Computed values

Compound; Space group; Case; observed; Functional; Remark; Result
V2CN; P-3m1; spins alternating (10-10) planes; -; GGA-PBEsol; -; volume per atom 8.7 A^3/atom
MnFePd3Ni3; P-4m2; -; -; GGA-PBE; -; "lattice parameter a 3.732 Å; c-axis lattice parameter 7.546 Å; mass per unit volume 9.578 g/cc; average distance from each atom to its closest neighbor 2.624 Å; shortest center-to-vertex distance in the Ni coordination polyhedron 2.615 Å; longest Ni–X distance (X = first-shell neighbor) 2.678 Å"
ZrMoIr₂Si₂ (zirconium molybdenum iridium silicide); Pmc2₁; -; -; LDA (VWN); -; near-Fermi-level density of states (DOS, window half-width ≈ 0.4 eV) 0.511 states/eV per atom
Sc₂AlN₃ (scandium aluminum nitride); I4/mmm; -; -; GGA-PBEsol; doubtful: it includes the strain energy of another functional's geometry; heat of formation -1.76 eV/atom
intermetallic Y₃Co₆Al₂; Im3̄m; -; -; GGA-PBE; -; heat of formation -0.33 eV/atom
intermetallic NbMo₃; Pm3̄n; -; -; AM05; -; volume per atom 16.1 A^3/atom
tantalum trialuminide; Cmmm; on the lattice of TaW3; -; GGA-PBEsol; -; "near-Fermi-level density of states (DOS, window half-width ≈ 0.2 eV) 0.458 states/eV per atom; avg. Fermi velocity vF 6.723 10⁵ m/s; orientationally averaged unscreened plasma frequency 6.460 eV; direction-averaged ρλ 9.043 10⁻¹⁶ Ω m²"
CoNiSi₂ (cobalt nickel silicide); Pmn2₁; -; -; GGA-PBE; -; heat of formation -0.53 eV/atom
Ru₂CoNiSi₈ (ruthenium cobalt nickel silicide); Cm; -; -; PET-OMat-S (machine-learned potential); without LO-TO splitting; highest Γ-point phonon frequency 397 cm⁻¹
intermetallic GaAl₂; I4/mmm; +1.6% uniaxial strain along [100]; -; SCAN; doubtful: the k-mesh, or the interpolation on it, may be too coarse; "near-Fermi-level density of states (DOS, window half-width ≈ 0.2 eV) 0.341 states/eV per atom; avg. Fermi velocity vF 13.65 10⁵ m/s"
intermetallic CoRh; P6̄m2; -; -; GGA-PBEsol; -; "near-Fermi-level density of states (DOS, window half-width ≈ 0.2 eV) 1.227 states/eV per atom; avg. Fermi velocity vF 3.352 10⁵ m/s; near-EF spin polarization -2.92 %; largest local magnetic moment (spin contribution) 1.841 Bohr magnetons"
Cu₃AsS₄; P4̄3m; -; Cu3AsS4 (Pmn21): formation enthalpy = -172.2 kJ/mol (powder, 298 K, EMF); GGA-PBE; -; heat of formation 0.03 eV/atom
ordered InGa₀.₅Al₀.₅S₃; Cm; +1% biaxial strain in the (010) plane; -; GGA-PBEsol; -; "lattice parameter a 13.16 Å; lattice parameter b 3.646 Å; c-axis lattice parameter 10.10 Å; mass per unit volume 3.887 g/cc; average distance from each atom to its closest neighbor 2.396 Å; shortest center-to-vertex distance in the In coordination polyhedron 2.486 Å"
CePd₂Si₂ (cerium palladium silicide); I4/mmm; -; -; PW91; -; DOS at EF 1.057 states/eV per atom
TaNbO₅ (tantalum niobium oxide); Pm; -; -; HSE06; -; theoretical band gap 3.15 eV
Co₂SnWO₇ (cobalt tin tungsten oxide); Cm; -; -; PBE+U; doubtful; mh* (harmonic average over directions) 3.979 m_e
ordered SnS₀.₇₅Se₁.₂₅; Cm; -3% biaxial strain in the (010) plane; -; PBEsol+D3; -; theoretical lowest direct band-gap energy E_dir 0.351 eV
Li₂TlBiCl₆ (lithium thallium bismuth chloride); Fm3̄m; -; -; HSE06@PBE; -; theoretical lowest direct band-gap energy E_dir 1.861 eV
GeBiSb₃Te₇; P3m1; +1% biaxial strain in the (0001) plane; -; rev-vdW-DF2; doubtful: the gap is so narrow that the bands may be crossed or inverted; theoretical band gap 0.14 eV
NbPb₃PO₈; R3m; -; -; vdW-DF-cx; doubtful; mh* (harmonic average over directions) 2.870 m_e
ordered Mg₀.₅Cd₀.₂₅Zn₀.₂₅O; P4mm; -; -; GGA-PBEsol; -; theoretical lowest direct band-gap energy E_dir 2.170 eV
PdNi9Al2; P4/mmm; -1% biaxial strain in the (001) plane; -; PET-OMat-S (machine-learned potential); -; volume per atom 11.4 A^3/atom
SnTiCaSrO₆; Pmmm; -; -; rigid-ion Morse (force field); -; volume per atom 12.5 A^3/atom
CsCl-type MnHg; Pm-3m; -; volume = 18.38 Å³/atom (diffraction); AM05; -; volume per atom 16.2 A^3/atom
ditantalum pentoxide; Cmmm; -1% biaxial strain in the (010) plane; -; GGA-PBEsol; doubtful; average electron effective mass 0.38 m_e
PbCd₃Se₄ (lead cadmium selenide); R3m; -; -; SevenNet-0 (machine-learned potential); -; B0 38 GPa
cadmium zirconate; Pm3̄m; -; -; GGA-PBEsol; -; volume per atom 13.7 A^3/atom
SnSi₂Ge₃; Imm2; +2.4% biaxial strain in the (001) plane; -; SevenNet-0 (machine-learned potential); -; volume per atom 24.6 A^3/atom
NiPtGeSi; Pm; +3% biaxial strain in the (100) plane; -; GGA-PBEsol; -; volume per atom 14.5 A^3/atom
ordered EuCd₀.₅Zn₀.₅; P4/mmm; at 2 GPa; -; LDA (VWN); doubtful; "near-Fermi-level density of states (DOS, window half-width ≈ 0.2 eV) 1.275 states/eV per atom; avg. Fermi velocity vF 2.317 10⁵ m/s; near-EF spin polarization 62.52 %"
tin monocarbide; Fm3̄m; -; -; PW91; -; volume per atom 14.5 A^3/atom
WSiC₂; P3m1; -; -; PET-OMat-S (machine-learned potential); -; B0 220 GPa